First-principles data

According to GGA-PBEsol, NiCu3 (No. 47) has an E_f of 0.01 eV atom⁻¹.
According to r²SCAN, Sn2Si3 (R-3m) has a lowest Γ-point phonon frequency excluding acoustic modes (imaginary reported as negative) of 44.11 1/cm, a lattice thermal conductivity (κ_xx + κ_yy + κ_zz)/3 at 300 K of 35.98 W m⁻¹ K⁻¹, a lattice thermal conductivity perpendicular to the c axis at 300 K of 40.79 W m⁻¹ K⁻¹, a κ_L along the c axis at 300 K of 26.34 W m⁻¹ K⁻¹ and a Tr(κ_L)/3 at 300 K with zero isotopic mass variance of 40.87 W m⁻¹ K⁻¹.
At the GGA-PBEsol level, BaCaGe4S10 (P1) shows a bulk modulus B of 41 GPa.
At the DFT-LDA level, GaAl2As3 (No. 71) shows a bulk modulus B of 88 GPa.
According to r²SCAN, Sn9Si (No. 82) has an atomic volume of 33.5 A^3/atom.
According to SevenNet-l3i5 (machine-learned potential), MgHgTe2 (No. 31) has an E_f of -0.45 eV atom⁻¹.
According to HSE, AgCuS (No. 194) (lattice fixed to that of NaCuS) has a density of states within about 0.2 eV of the Fermi energy of 0.033 states/eV per atom.
At the MACE-MPA-0+D3(BJ) (machine-learned potential) level, ScOBr (No. 12) shows a highest phonon frequency at q = 0 for the cell used in the calculation of 575.1 1/cm.
At the mBEEF level, Hf2Ti2Al3 (No. 191) shows an atomic volume of 17.5 A^3/atom.
According to GGA-PBEsol, NbMo2Ru (No. 40) (remark: doubtful) has an electrical resistivity at 300 K of 81.2 μΩ cm.
According to mTASK, MgCd3S2Se2 (R3m) (-2% biaxial strain in the (0001) plane) has a calculated E_g^dir of 1.541 eV.
At the r²SCAN level, Ga3SbNAs3 (Pmm2) (on the lattice of Ga3AlNAs3) shows an average nearest-neighbor distance of 2.270 Å and an average distance from the Sb site to its 4 nearest neighbors of 2.655 Å.
According to vdW-DF-cx, Ta2W2CN3 (No. 25) has a density of states within about 0.2 eV of the Fermi energy of 0.314 states/eV per atom.
In the lab, unstrained WS2 (P63/mmc) shows a volume of 17.68 Å³/atom (diffraction). At the GFN1-xTB (tight binding) level, 2H-WS2 (P63/mmc) (+1% uniaxial strain along [1-100]) (remark: doubtful: it relaxed to a cell whose proportions differ from the given one's by over 8%) shows an atomic volume of 17.2 A^3/atom.
According to HSE, Ir2AuZn3 (No. 123) has a density of states within about 0.2 eV of the Fermi energy of 0.196 states/eV per atom, a Hill shear modulus of 78.78 GPa, a Hill-averaged Young's modulus of 206.5 GPa, a second-order elastic constant C11 of 254.1 GPa, a second-order elastic constant C12 of 149.7 GPa and a second-order elastic constant C13 of 140.6 GPa.
At the PET-OMat-S (machine-learned potential) level, Li2PbGeSe3S (No. 8) shows a bulk modulus B of 24 GPa.